{"compound": "intermetallic TiIr7", "space_group": "Fm-3m, No. 225", "system": "(001) in-plane biaxial strain of +2%, no out-of-plane cell relaxation", "method": "HISS+SOC", "density of electronic states g(E) within roughly 0.2 eV on either side of the Fermi level [states/eV per atom]": 0.631, "strain-induced change in total energy [meV atom⁻¹]": 28.70, "mean biaxial stress (tension positive) [GPa]": 15.71}
{"compound": "CdMgSeS", "space_group": "P1, No. 1", "method": "DFT-r2SCAN", "calculated energy band gap [eV]": 2.01}
{"compound": "barium strontium calcium selenide (BaSr2CaSe4)", "space_group": "Cmmm, No. 65", "system": "(010) in-plane biaxial strain of +1.5%, no out-of-plane cell relaxation", "method": "TPSSh", "calculated min. direct gap [eV]": 2.792}
{"compound": "PtSeTe", "space_group": "P-3m1, No. 164", "system": "uniaxially strained by -2.25% along [1-100]", "method": "rVV10", "remark": "without LO-TO splitting", "maximum zone-center phonon frequency (no LO-TO splitting) [1/cm]": 193}
{"compound": "HfZrSn2S8", "space_group": "Cm", "method": "PET-OMat-S+D3(BJ) (machine-learned potential)", "Voigt–Reuss–Hill shear modulus [GPa]": 23.23, "modulus of elasticity (Hill average) [GPa]": 58.09, "highest Γ-point phonon frequency of the simulation cell [1/cm]": 355.9, "mixing energy relative to ZrSnS4 and HfSnS4 in the P3m1 structure [meV atom⁻¹]": 0.424, "ν_VRH": 0.251}
{"compound": "Hg4STeSe2", "space_group": "Cm", "method": "DFT-PBEsol", "calculated energy band gap [eV]": 0.00}
{"compound": "intermetallic CoNi2Ga", "space_group": "P4/mmm, No. 123", "system": "in the PtNi2Ga lattice", "method": "DFT-HSE06", "total magnetic moment per atom [μB per atom]": 0.70}
{"compound": "Sc2YN3", "space_group": "P-3m1", "method": "DFT-PBEsol", "elastic constant C33 [GPa]": 399.8, "elastic constant C44 [GPa]": 147.8, "ν_VRH": 0.200, "longitudinal wave velocity of the polycrystalline aggregate [km/s]": 8.825, "transverse elastic wave velocity in the polycrystal [km/s]": 5.403, "Debye characteristic temperature from elastic data [K]": 771.4}
{"compound": "FeCu2SiS4", "space_group": "I-42m, No. 121", "method": "DFT-r2SCAN", "remark": "not the ground state", "effective mass of electrons [mₑ]": 1.99}
{"compound": "Pt2Mo-type Ni2V", "system": "+3% axial strain along [001] at fixed cross-section", "method": "PET-OMAD-S (machine-learned potential)", "strain-induced change in total energy [meV atom⁻¹]": 11.14, "applied uniaxial stress (σ > 0 for tension) [GPa]": 10.38}
{"compound": "intermetallic Ru3Rh", "space_group": "Pm-3m, No. 221", "method": "DFT-PBEsol", "longitudinal wave velocity of the polycrystalline aggregate [km/s]": 7.042, "transverse elastic wave velocity in the polycrystal [km/s]": 4.153, "Debye characteristic temperature from elastic data [K]": 577.1}
{"compound": "SrBa2B2O6", "space_group": "R-3m, No. 166", "method": "DFT-PBEsol", "Voigt–Reuss–Hill shear modulus [GPa]": 33.64, "modulus of elasticity (Hill average) [GPa]": 88.91, "elastic constant C11 [GPa]": 172.0, "elastic constant C12 [GPa]": 83.33, "elastic constant C13 [GPa]": 52.29}
{"compound": "Zr3Cu4Si2", "space_group": "P-62m", "method": "r2SCAN+D3(BJ)", "V/N [Å³/atom]": 15.1, "observed": "volume 15.55 Å³/atom (diffraction)"}
{"compound": "yttrium gallium aluminum arsenide (Y2Ga2Al3As7)", "space_group": "R3m, No. 160", "method": "DFT-r2SCAN", "heat of formation [eV/atom]": -0.68}
{"compound": "potassium calcium bismuth arsenide (K2Ca2BiAs)", "space_group": "P4mm, No. 99", "method": "DFT-PBEsol", "frequency of the lowest Γ-point optical mode (negative values denote imaginary frequencies) [1/cm]": 43.78}
{"compound": "YAl", "space_group": "Pm-3m", "method": "r2SCAN+SOC", "density of electronic states g(E) within roughly 0.4 eV on either side of the Fermi level [states/eV per atom]": 0.391}
{"compound": "Rh2Pd3", "space_group": "I4/mmm", "method": "DFT-HSE06", "V/N [Å³/atom]": 14.3}
{"compound": "CdCu2SiSe3Te", "space_group": "Cm, No. 8", "method": "WC", "remark": "doubtful: the gap is so narrow that the bands may be inverted", "hole effective mass mh* harmonically averaged over directions [mₑ]": 0.188}
{"compound": "intermetallic IrAg5", "space_group": "Cmmm, No. 65", "method": "DFT (LDA)", "calculated energy band gap [eV]": 0.00}
{"compound": "Mg5Se3Te2", "space_group": "Imm2, No. 44", "method": "DFT-PBEsol", "transverse elastic wave velocity in the polycrystal [km/s]": 1.958, "Debye characteristic temperature from elastic data [K]": 213.9}
{"compound": "Ru3Zn", "space_group": "Pmmm", "method": "HISS", "frequency of the lowest Γ-point optical mode (negative values denote imaginary frequencies) [1/cm]": 119.8}
{"compound": "CsTlSe", "space_group": "C2/m", "method": "rMS-RPBEl", "heat of formation [eV/atom]": -0.75}
{"compound": "Nb2CSb MAX phase", "method": "OFR2", "density of electronic states g(E) within roughly 0.2 eV on either side of the Fermi level [states/eV per atom]": 0.536}
{"compound": "HfTa2AsP2", "space_group": "Amm2, No. 38", "method": "r2SCAN+SOC", "heat of formation [eV/atom]": -0.94}